Computed values

Within PBE+D3(BJ), a 2D sheet of GaTe (space group R3m, no. 160) (2 layers) is found to have a hole eff. mass (directional harmonic avg.) of 1.133 m0.

Within LDA, Cd2MgSe2S (space group P21, no. 4) is found to have a hole eff. mass (directional harmonic avg.) of 0.349 m0 and a Cd3Se2S–Mg3Se2S mixing energy (Cmc21 endmembers as reference) of 2.966 meV atom⁻¹.

Within WC, AgCu3O2 (space group R-3m, no. 166) is found to have a hole eff. mass (directional harmonic avg.) of 0.563 m0.

A 2D sheet of ZrNBr (space group Pmmn, no. 59) (1 layer) was studied in PBE+D3(BJ), where its hole eff. mass (directional harmonic avg.) equals 0.498 m0.

A 2D sheet of β-ZrNCl (1 layer) was studied in LDA, where its hole eff. mass (directional harmonic avg.) equals 3.547 m0.

Within LDA, a 2D sheet of 3R-MoS2 (3 layers) is found to have a hole eff. mass (directional harmonic avg.) of 0.716 m0.

Within mBJ, InGaLi2O4 (space group C2221, no. 20) is found to have a hole eff. mass (directional harmonic avg.) of 2.071 m0.

In experiments on GeCrTe3 (R-3), the ordered moment is 3 μB (layered van der Waals crystal, ferromagnetic, single crystal, for Cr, 10 K, magnetization). Within r2SCAN+D3(BJ), GeCrTe3 (space group R-3, no. 148) is found to have a hole eff. mass (directional harmonic avg.) of 0.413 m0 and a maximum site-projected spin moment of 3.316 μB.